compound & space group & system & expt. & theory & result \\
\hline
TeCrO6 & Pm & on the lattice of WCrO6 & - & HSEsol & calculated smallest direct gap 2.227 eV \\
rock-salt scandium monosulfide & #225 & - & - & DFT-PBEsol & c$_{44}$ 34.90 GPa \\
B$_{2}$NP & #156 & +1% biaxial strain in the (11-20) plane & - & DFT (LDA) & E$_{strain}$ 3.231 meV per atom; avg. in-plane stress (+ = tension) 5.952 GPa \\
ordered W$_{0.5}$Mo$_{0.5}$ & #65 & -1.2% biaxial strain in the (001) plane & - & EAM (force field) & minimum optical phonon frequency ω$_{min}$ at the Γ point (imaginary modes negative) 146.0 1/cm \\
rock-salt strontium selenide & #225 & - & band gap 3.81 eV (NaCl type, single crystal, 2 K, indirect, X conduction band to Γ valence band) & DFT-PBEsol & calculated bandgap energy 2.04 eV \\
CoPt & #221 & - & CoPt (P4/mmm): formation enthalpy -26.8 kJ/mol (ordered) & WC & enthalpy of formation 0.12 eV per atom \\
Li$_{12}$Au$_{4}$SO$_{11}$ & #38 & - & - & DFT-PBEsol & calculated bandgap energy 1.48 eV \\
Ru7Rh & Amm2 & +3.6% shear strain between [001] and [100] & - & GFN1-xTB (tight binding) & E$_{strain}$ 7.592 meV per atom; shearing stress (τ) 4.811 GPa \\
perovskite strontium stannate & #62 & +1% uniaxial strain along [010] & unstrained SrSnO3 (Pnma): volume 13.13 Å³/atom (diffraction) & rigid-ion Morse (force field) & V/N 13.4 Å3/atom \\
SnGeSi$_{8}$C$_{10}$ & #6 & +1.8% shear strain between [001] and [010] & - & GLLB-SC & CBM effective mass 0.34 m₀ \\
PbVB3O7 & Cmme & - & - & PBE+U & magnetic moment 0.00 μB per atom \\
MgPb$_{2}$Zn$_{3}$Se$_{6}$ & #157 & - & - & PET-OMat-S+D3(BJ) (machine-learned potential) & c$_{11}$ 52.51 GPa; c$_{12}$ 26.99 GPa; c$_{13}$ 29.42 GPa; c$_{33}$ 72.93 GPa; c$_{44}$ -23.85 GPa \\